{"formula": "Sr2TiSnO6", "sg": "I4/m, tetragonal", "xc": "DFT-PBE", "remark": "without LO-TO splitting", "highest zone-center phonon [cm-1]": 753}
{"formula": "Mo2Co", "sg": "I4/mcm", "xc": "EAM (force field)", "remark": "without LO-TO splitting", "highest zone-center phonon [cm-1]": 347}
{"formula": "3C-SiC", "case": "[001] axis strained uniaxially by -1%", "xc": "DFT-PBEsol", "remark": "without LO-TO splitting", "highest zone-center phonon [cm-1]": 808, "experiment": "unstrained SiC (3C (zinc blende), F-43m): highest zone-centre phonon 797.5 cm⁻¹ (292 K, FTIR reflectance)"}
{"formula": "PtNiGeSi", "sg": "Pm", "xc": "PET-OMat-S (machine-learned potential)", "remark": "without LO-TO splitting", "highest zone-center phonon [cm-1]": 364}
{"formula": "L10 MnGa", "case": "external pressure of 3 GPa", "xc": "DFT-PBE", "remark": "without LO-TO splitting", "highest zone-center phonon [cm-1]": 269}
{"formula": "ordered Ba0.5Sr0.5ZnGe", "sg": "P-6m2, hexagonal", "xc": "MACE-MPA-0 (machine-learned potential)", "remark": "without LO-TO splitting", "highest zone-center phonon [cm-1]": 167}
{"formula": "CdHgBe3Se5", "sg": "Imm2, orthorhombic", "xc": "PET-MAD-S 1.6 (machine-learned potential)", "remark": "without LO-TO splitting", "highest zone-center phonon [cm-1]": 538}
{"formula": "SiGe", "sg": "R-3m", "case": "-1.5% biaxial strain in the (11-20) plane, other dimensions held", "xc": "DFT-PBEsol", "remark": "without LO-TO splitting", "highest zone-center phonon [cm-1]": 486, "experiment": "Si0.5Ge0.5 (diamond-type random alloy, Fd-3m): highest zone-centre phonon 490 cm⁻¹ (film, 300 K, Raman scattering)"}
{"formula": "ordered AlAs0.25Sb0.75", "sg": "P-43m, cubic", "xc": "PBE+D3(BJ)", "remark": "without LO-TO splitting", "highest zone-center phonon [cm-1]": 353}
{"formula": "BaTiSb2", "sg": "I4/mmm", "xc": "SevenNet-l3i5 (machine-learned potential)", "remark": "without LO-TO splitting", "highest zone-center phonon [cm-1]": 234}
{"formula": "Mg2GeSiO6", "sg": "R3", "xc": "MACE-MPA-0+D3(BJ) (machine-learned potential)", "remark": "without LO-TO splitting", "highest zone-center phonon [cm-1]": 731}
{"formula": "B4N3P", "sg": "Amm2", "xc": "DFT-r2SCAN", "remark": "without LO-TO splitting", "highest zone-center phonon [cm-1]": 1123}
{"formula": "HgBiO2", "sg": "P63/mmc, hexagonal", "xc": "SevenNet-l3i5 (machine-learned potential)", "remark": "without LO-TO splitting", "highest zone-center phonon [cm-1]": 390}
{"formula": "hexagonal HfB2", "case": "[0001] axis strained uniaxially by -0.8%", "xc": "DFT-r2SCAN", "remark": "without LO-TO splitting", "highest zone-center phonon [cm-1]": 814}
{"formula": "Ba2InPO6", "sg": "P4/mmm, tetragonal", "xc": "PET-OMat-S (machine-learned potential)", "remark": "without LO-TO splitting", "highest zone-center phonon [cm-1]": 999}
{"formula": "MnB2", "sg": "P6/mmm, hexagonal", "case": "(11-20)-plane biaxial strain: -3.6%", "xc": "DFT-PBE", "remark": "not the ground state; without LO-TO splitting", "highest zone-center phonon [cm-1]": 959}
{"formula": "ordered Cs0.5Li0.5HO", "sg": "Pm, monoclinic", "xc": "DFT-PBEsol", "remark": "without LO-TO splitting", "highest zone-center phonon [cm-1]": 3754}
{"formula": "CsSnI2Br", "sg": "P4/mmm, tetragonal", "case": "(001)-plane biaxial strain: +0.8%", "xc": "MACE-MPA-0+D3(BJ) (machine-learned potential)", "remark": "without LO-TO splitting", "highest zone-center phonon [cm-1]": 63}
{"formula": "cubic HfO2", "sg": "Fm-3m", "xc": "DFT-PBEsol", "remark": "without LO-TO splitting", "highest zone-center phonon [cm-1]": 586, "experiment": "HfO2 (P21/c): highest zone-centre phonon 773 cm⁻¹ (Raman scattering)"}
{"formula": "ZrTiS4", "sg": "P-3m1", "case": "+1% biaxial strain in the (0001) plane", "xc": "SevenNet-0+D3(BJ) (machine-learned potential)", "remark": "without LO-TO splitting", "highest zone-center phonon [cm-1]": 334}
{"formula": "full-Heusler MnRh2Ge", "xc": "DFT-r2SCAN", "remark": "without LO-TO splitting", "highest zone-center phonon [cm-1]": 248}
{"formula": "ordered In0.5Ga0.5Sb", "sg": "P3m1, trigonal", "xc": "PBE+D3(BJ)", "remark": "without LO-TO splitting", "highest zone-center phonon [cm-1]": 223}
{"formula": "ordered Cd0.5Zn0.5O", "sg": "R3m, rhombohedral", "xc": "DFT (LDA)", "remark": "without LO-TO splitting", "highest zone-center phonon [cm-1]": 583}
{"formula": "YAlN2", "sg": "R-3m, rhombohedral", "xc": "PET-OMat-S (machine-learned potential)", "remark": "without LO-TO splitting", "highest zone-center phonon [cm-1]": 607}
{"formula": "ZrTiPd2Sn2", "sg": "P-4m2", "case": "at 2 GPa", "xc": "DFT-r2SCAN", "remark": "without LO-TO splitting", "highest zone-center phonon [cm-1]": 231}
{"formula": "Au2AsPO8", "sg": "C2, monoclinic", "xc": "MACE-MPA-0 (machine-learned potential)", "remark": "doubtful: it relaxed to a cell whose proportions differ from the given one's by over 8%; without LO-TO splitting", "highest zone-center phonon [cm-1]": 921}
{"formula": "VW4Si10", "sg": "I4/mmm, tetragonal", "xc": "PET-OMAD-S (machine-learned potential)", "remark": "without LO-TO splitting", "highest zone-center phonon [cm-1]": 424}
{"formula": "rock-salt BaSe", "sg": "Fm-3m, cubic", "case": "[111] axis strained uniaxially by +3.6%", "xc": "DFT-PBEsol", "remark": "without LO-TO splitting", "highest zone-center phonon [cm-1]": 105, "experiment": "unstrained BaSe (Fm-3m): highest zone-centre phonon 100 cm⁻¹ (infrared reflection TO mode)"}
{"formula": "PtSe", "case": "2D sheet, in the PtTe lattice", "xc": "SevenNet-0 (machine-learned potential)", "remark": "without LO-TO splitting", "highest zone-center phonon [cm-1]": 162}
{"formula": "Al2AsSb", "sg": "R3m", "case": "-0.75% biaxial strain in the (0001) plane", "xc": "PET-OMat-S (machine-learned potential)", "remark": "without LO-TO splitting", "highest zone-center phonon [cm-1]": 351}
{"formula": "Sn2NCl", "sg": "P-4m2, tetragonal", "xc": "PET-OMat-S (machine-learned potential)", "remark": "without LO-TO splitting", "highest zone-center phonon [cm-1]": 401}
{"formula": "PbSnSSe", "sg": "Pmm2", "case": "-2.25% biaxial strain in the (001) plane, other dimensions held", "xc": "PET-OMat-S (machine-learned potential)", "remark": "without LO-TO splitting", "highest zone-center phonon [cm-1]": 152}